Simulation summary

| Crystal | Space group | Case | Functional | Remark | Result | observed |
|---|---|---|---|---|---|---|
| PbHgS2 | Amm2 | - | r²SCAN+rVV10 | without LO-TO splitting | highest-frequency Γ mode without LO–TO splitting 253 cm-1 | - |
| RbClF | I4/mmm | - | r2SCAN | - | lowest zone-center optical phonon frequency (negative if imaginary) 43.93 cm-1; direction-averaged optical dielectric constant 2.526; long-wavelength refractive index n∞ averaged over polarisation directions 1.589; birefringence n∥ − n⊥ relative to the optic axis 0.419 | - |
| Co4Zn | I4/m | at 4 GPa | PET-OMat-S (machine-learned potential) | without LO-TO splitting | highest-frequency Γ mode without LO–TO splitting 264 cm-1 | - |
| Pt3HgO6 | Cmmm | - | PET-OMat-S+D3(BJ) (machine-learned potential) | - | Hill shear modulus 66.10 GPa; modulus of elasticity (Hill average) 178.2 GPa; Poisson's ratio (Voigt–Reuss–Hill average) 0.348; polycrystalline longitudinal sound velocity 4.837 km s⁻¹; transverse wave speed cT in a polycrystalline solid 2.338 km s⁻¹; Debye characteristic temperature from elastic data 340.7 K | - |
| GaAl4N5 | I4/m | - | rSCAN | - | electron effective mass 0.47 m_0 | - |
| TaNb3N4 | Cmm2 | - | PBEsol | - | density of states within about 0.2 eV of the Fermi energy 0.102 states/eV per atom; Hill shear modulus 234.4 GPa; modulus of elasticity (Hill average) 573.2 GPa; Poisson's ratio (Voigt–Reuss–Hill average) 0.222; polycrystalline longitudinal sound velocity 8.084 km s⁻¹; transverse wave speed cT in a polycrystalline solid 4.830 km s⁻¹ | - |
| NaAlS2 | R3m | - | PET-MAD-S 1.6 (machine-learned potential) | - | C44 21.55 GPa; Poisson's ratio (Voigt–Reuss–Hill average) 0.259; polycrystalline longitudinal sound velocity 6.502 km s⁻¹; transverse wave speed cT in a polycrystalline solid 3.709 km s⁻¹; Debye characteristic temperature from elastic data 466.8 K | - |
| BeCu2GeS4 | I-42m | - | PBEsol+D3 | doubtful | electron effective mass 0.40 m_0 | - |
| ZrPdSi2 | R-3m | - | HSE06 | - | ΔEf -0.72 eV atom⁻¹ | - |
| Mg3PtZn3Ge2 | P-62m | - | HISS | - | theoretical energy gap 0.00 eV | - |
| KNaTiWN4 | I-4 | - | LDA | doubtful: it includes the strain energy of another functional's geometry | ΔH_mix relative to K2TiWN4 (I-4) and Na2TiWN4 (I-4) 19.13 meV/atom | - |
| cinnabar-type mercuric oxide | - | +1.6% [0001] uniaxial strain | LDA | - | energy difference ΔE with respect to the unstrained lattice 0.544 meV/atom; uniaxial stress σ (positive in tension) 0.714 GPa | - |
| NiSi2 | Fm-3m | - | PBEsol | - | lowest zone-center optical phonon frequency (negative if imaginary) 309.9 cm-1 | - |
| BeCd3S2Te2 | Cm | - | optB88-vdW | doubtful: it includes the strain energy of another functional's geometry | ΔEf -0.56 eV atom⁻¹ | - |
| 4H-silver | P6_3/mmc | - | PBEsol | - | density of states within about 0.2 eV of the Fermi energy 0.273 states/eV per atom; mean Fermi speed 13.55 10⁵ m/s | - |
| Ga2AlN3 | P6_3mc | - | AM05 | - | theoretical smallest direct gap 2.583 eV | Ga2AlN3 (alloy, P63mc): band gap = 4.09 eV (film, photoluminescence peak) |
| Zn2SSe | P-4m2 | biaxial ε∥ = +1.6%, (001) plane | LAK | - | energy difference ΔE with respect to the unstrained lattice 1.931 meV/atom; average in-plane stress (tensile positive) 0.922 GPa | - |
| AgMg2BO4 | I-42m | - | HSE12 | - | theoretical smallest direct gap 4.740 eV; hole eff. mass (directional harmonic avg.) 1.258 m_0 | - |
| PdAgNiSn2 | P3m1 | - | optB86b-vdW | - | atomic volume 18.5 Å³/atom | - |
| CaCdCu4O6 | Pmm2 | biaxial ε∥ = +3%, (100) plane | PBEsol | without LO-TO splitting | highest-frequency Γ mode without LO–TO splitting 588 cm-1 | - |
| Sc3PtZn3Si2 | P-62m | - | LDA | - | theoretical energy gap 0.00 eV | - |
| Sr2IrH5 | I4mm | +1.2% [001] uniaxial strain | PBEsol | - | atomic volume 13.6 Å³/atom | - |
| B2NAs | P-4m2 | +1.6% [001] uniaxial strain, lateral dimensions fixed | PBEsol | - | theoretical energy gap 0.00 eV | - |
| L21 ScCo2Sn | - | - | optB86b-vdW | - | net magnetic moment μ 0.26 μB per atom | saturation moment per atom = 0.255 μB (at 4.2 or 5 K) |
| RbTlCuAuI4 | C2 | +1% uniaxial strain along [100] | rev-vdW-DF2 | - | atomic volume 39.1 Å³/atom | - |
| Fe2CrCSn | P4/mmm | +3% [001] uniaxial strain | PET-OMat-S (machine-learned potential) | - | energy difference ΔE with respect to the unstrained lattice 8.344 meV/atom; uniaxial stress σ (positive in tension) 7.195 GPa | - |
| Zr2TaB6 | P6/mmm | - | PBEsol | - | bulk modulus B 272 GPa | - |
| Mg4Cu4As3P | I4mm | - | LDA | doubtful: it includes the strain energy of another functional's geometry | ΔH_mix relative to MgCuAs (P4/nmm) and MgCuP (P4/nmm) 3.080 meV/atom | - |
| Ti4Cd3 | P6/mmm | - | SevenNet-0 (machine-learned potential) | - | C44 23.77 GPa; Poisson's ratio (Voigt–Reuss–Hill average) 0.352; polycrystalline longitudinal sound velocity 4.744 km s⁻¹; transverse wave speed cT in a polycrystalline solid 2.267 km s⁻¹; Debye characteristic temperature from elastic data 285.5 K | - |
| Pb2F2ClBr | P4mm | - | PBEsol | - | C13 39.18 GPa; C33 50.71 GPa; C44 18.85 GPa; Poisson's ratio (Voigt–Reuss–Hill average) 0.329; polycrystalline longitudinal sound velocity 3.137 km s⁻¹; transverse wave speed cT in a polycrystalline solid 1.584 km s⁻¹ | - |
| Cs2InCl5 | I4mm | - | PET-OMAD-S (machine-learned potential) | - | C44 4.78 GPa; Poisson's ratio (Voigt–Reuss–Hill average) 0.313; polycrystalline longitudinal sound velocity 2.190 km s⁻¹; transverse wave speed cT in a polycrystalline solid 1.143 km s⁻¹; Debye characteristic temperature from elastic data 116.2 K | - |
| TiZrSnC | P63mc | - | PBEsol | - | bulk modulus B 142 GPa | - |